Simulation summary

| compound | symmetry | case | functional | remark | result |
|---|---|---|---|---|---|
| Cu3ZnMn2Ge2Se8 | P-4, #81 | - | DFT-r2SCAN | - | density 5.18 g/cm³; energy above competing phases 55 meV/atom; cohesive energy 3.45 eV/atom; states at Fermi level 0.20 per eV per atom |
| La27Ir17Si | P1, #1 | - | DFT-r2SCAN | the magnetic order is undecided | magnetic moment 0.0 μB/atom |
| CuAu-ordered GaSb0.5As0.5 | - | - | HSE06+D3 | - | magnetic moment 0.0 μB/atom |
| Ti2Pd2Pt | Cmcm, #63 | - | r2SCAN+rVV10 | - | density 11.01 g/cm³; energy above competing phases -1 meV/atom; cohesive energy 5.76 eV/atom; states at Fermi level 0.59 per eV per atom |
| Sr3Ag2In3 | Cmcm, #63 | (001) facet | DFT-r2SCAN | - | surface energy 0.6 J/m2 |
| gamma2-Mn5Al8 | - | (10-11) facet | DFT-r2SCAN | - | adsorption energy of F by r2SCAN -2.068 eV |
| CsIn2Br3 | Cmcm | - | DFT-HSE06 | - | calculated least direct gap 2.56 eV |
| rhombohedral gadolinium oxyfluoride | - | - | DFT-HSE06 | - | calculated band gap 6.4 eV |
| Pd2CuIn | I4/mmm | - | DFT-r2SCAN | - | density 10.67 g/cm³; energy above competing phases -18 meV/atom; cohesive energy 4.07 eV/atom; states at Fermi level 0.24 per eV per atom |
| Rb2Sn2(NH3) | P2_1/c, #14 | neutral missing Sn atom, at the Sn-rich extreme | r2SCAN+rVV10 | - | formation energy 1.6 eV |
| Ba24Ge7ReO40 | I-4m2, #119 | - | r2SCANh | - | volume 17 Å³/atom |
| ordered Mg0.5Cd0.25Zn0.25Se | I-42m, #121 | - | DFT-r2SCAN | - | volume 26 Å³/atom |
| MnRh2O4 | Fd-3m | (100) surface | r2SCAN+U | - | ionization potential 4.3 eV |
| SrLaAlO4 (SLAO) | P2_12_12_1, #19 | - | an estimate of Ce³⁺'s light (PBEsol ΔSCF and a learned potential's force constants) | - | estimated Stokes shift of Ce³⁺ 0.38 eV; estimated width of each of Ce³⁺'s two emission bands at 300 K 246 meV |
| PbTi7O16 | P1, #1 | (10-1) facet | DFT-r2SCAN | may be polar | surface energy 1.1 J/m2 |
| MnBO3 | C2/c, #15 | - | DFT-HSE06 | - | calculated least direct gap 2.69 eV |